{"formula": "monoclinic HfPtS2Se2", "sg": "C2/m", "xc": "TM", "remark": "doubtful: the gap is so narrow that the bands may be inverted", "CBM effective mass [m₀]": 0.28}
{"formula": "Y3SbTe2", "sg": "Immm", "xc": "DFT (LDA)", "theoretical electronic band gap [eV]": 0.00}
{"formula": "orthorhombic IrAsTe", "sg": "Pmn2_1", "case": "(100)-plane biaxial strain: -1%", "xc": "DFT (LDA)", "mean atomic volume [A^3/atom]": 20.1}
{"formula": "Sc2N", "sg": "P63mc", "xc": "DFT-PBEsol", "basal-plane ρλ [10⁻¹⁶ Ω m²]": 12.78, "c-axis resistivity scaling figure of merit (ρ0λ) [10⁻¹⁶ Ω m²]": 23.75, "Poisson's ratio (Hill)": 0.276, "speed of sound (longitudinal, polycrystalline) [km s⁻¹]": 6.968, "transverse elastic wave velocity in the polycrystal [km s⁻¹]": 3.877, "θD from the mean sound velocity [K]": 513.9}
{"formula": "B11 TiAu", "sg": "P4/nmm", "xc": "PBEsol+DMFT", "maximum PM-phase persistent d-shell moment [μ_B]": 0.081, "maximum instantaneous local moment of a d shell [μ_B]": 1.659, "m*/m_band": 1.154}
{"formula": "NbRu3Si4", "sg": "R3", "xc": "DFT-HSE06", "bulk modulus B0 [GPa]": 226}
{"formula": "cubic perovskite CsMgCl3", "sg": "Pm-3m", "case": "at 4 GPa", "xc": "DD-RSH-CAM", "theoretical electronic band gap [eV]": 7.66, "measured": "CsMgCl3 (P63/mmc) at ambient pressure: band gap 8.5 eV"}
{"formula": "Y2O2IBr", "sg": "C2/m", "xc": "r2SCAN+D3(BJ)", "formation energy from the elements [eV per atom]": -3.23}
{"formula": "trigonal BaCu2Se2", "sg": "P-3m1", "xc": "DFT-HSE06", "lowest q = 0 optical phonon frequency ν_opt (minus sign if imaginary) [cm^-1]": 45.02}
{"formula": "tetragonal LaScGa2", "sg": "P4/mmm", "case": "uniaxial strain ε = +1% along [001]", "xc": "DFT-r2SCAN", "average Poisson strain [%]": -0.331}
{"formula": "hexagonal Y3Ir2CuAl3", "sg": "P-62m", "xc": "MACE-MPA-0 (machine-learned potential)", "lowest q = 0 optical phonon frequency ν_opt (minus sign if imaginary) [cm^-1]": 68.36}
{"formula": "RuZn2Al6", "sg": "P-62m", "xc": "DFT-HSE06", "mean atomic volume [A^3/atom]": 15.4}
{"formula": "trigonal Mg2CdO3", "sg": "P-3m1", "case": "at p = 6 GPa", "xc": "DFT-r2SCAN", "remark": "without LO-TO splitting", "highest phonon wavenumber at q = 0 (without LO–TO splitting) [cm^-1]": 628}
{"formula": "rocksalt zinc(II) oxide", "sg": "Fm-3m", "case": "uniaxial strain ε = -0.75% along [001]", "xc": "PET-MAD-S 1.6 (machine-learned potential)", "total energy per atom referenced to zero strain [meV/atom]": 0.226, "longitudinal stress in uniaxial tension (+) or compression (−) [GPa]": -1.062}
{"formula": "cubic Na8Se3S", "sg": "Pm-3m", "xc": "DFT-HSE06", "theoretical electronic band gap [eV]": 3.14}
{"formula": "rhombohedral RbNa2As", "sg": "R-3m", "xc": "SevenNet-0 (machine-learned potential)", "remark": "doubtful: it relaxed to a cell whose proportions differ from the given one's by over 8%", "bulk modulus B0 [GPa]": 15}
{"formula": "monoclinic BiPSe2I2", "sg": "Pm", "xc": "PET-OMat-S+D3(BJ) (machine-learned potential)", "lowest q = 0 optical phonon frequency ν_opt (minus sign if imaginary) [cm^-1]": -51.42}
{"formula": "orthorhombic indium antimonate", "sg": "Cmcm", "xc": "DFT-PBEsol", "mean atomic volume [A^3/atom]": 14.5}
{"formula": "tetragonal SiGe7", "sg": "P-4m2", "xc": "DFT-r2SCAN", "remark": "without LO-TO splitting", "highest phonon wavenumber at q = 0 (without LO–TO splitting) [cm^-1]": 399}
{"formula": "NaAgIn2S4", "sg": "I-4", "xc": "MACE-MPA-0+D3(BJ) (machine-learned potential)", "bulk modulus B0 [GPa]": 45}
{"formula": "Sc2TiGa", "sg": "P4/mmm", "case": "on the lattice of Sc2HfGa", "xc": "DFT-r2SCAN", "⟨dNN⟩ [Å]": 3.004, "mean distance d_avg of the 12 nearest atoms from the Ti site [Å]": 3.159}
{"formula": "triclinic Rb2InBiIBr5", "sg": "P1", "xc": "DFT-PBEsol", "remark": "doubtful", "average ε∞": 5.593, "mean long-wavelength refractive index": 2.365}
{"formula": "monoclinic CaMg3O2S2", "sg": "C2", "xc": "DFT (LDA)", "directional harmonic mean hole mass ⟨1/mh*⟩⁻¹ [m₀]": 2.012}
{"formula": "orthorhombic HRhS2", "sg": "Pmn2_1", "xc": "rVV10", "formation energy from the elements [eV per atom]": -0.42}
{"formula": "rhombohedral MgY2GeO6", "sg": "R-3", "xc": "DFT-r2SCAN", "mean atomic volume [A^3/atom]": 10.9}
{"formula": "rhombohedral Ti2Pd2GeSi", "sg": "R3m", "case": "+2.4% equibiaxial strain in (0001), other strain components zero", "xc": "DFT-r2SCAN", "remark": "doubtful", "average ε∞": 20.41, "mean long-wavelength refractive index": 4.518}
{"formula": "rhombohedral ZnGaPS", "sg": "R3m", "xc": "DFT-PBEsol", "birefringence Δn (ne − no)": -0.060}
{"formula": "rhombohedral dimolybdenum nitride", "sg": "R-3m", "case": "at p = 8 GPa", "xc": "DFT-r2SCAN", "mean atomic volume [A^3/atom]": 11.7, "measured": "Mo2N (I41/amd) at ambient pressure: volume 11.76 Å³/atom (diffraction)"}
{"formula": "orthorhombic SnGe3O8", "sg": "Immm", "xc": "DFT-PBEsol", "mean atomic volume [A^3/atom]": 10.1}
{"formula": "tetragonal Mg2CdZnTe4", "sg": "I-4", "xc": "PET-OMAD-S (machine-learned potential)", "mean atomic volume [A^3/atom]": 32.2}
{"formula": "tetragonal Ag2HgGeTe4", "sg": "I-42m", "case": "(100)-plane biaxial strain: +1%", "xc": "DFT-r2SCAN", "mean atomic volume [A^3/atom]": 32.5}
{"formula": "chalcopyrite AGS", "xc": "MACE-MPA-0 (machine-learned potential)", "remark": "without LO-TO splitting", "highest phonon wavenumber at q = 0 (without LO–TO splitting) [cm^-1]": 325, "measured": "highest zone-centre phonon 368 cm⁻¹ (a transverse E mode)"}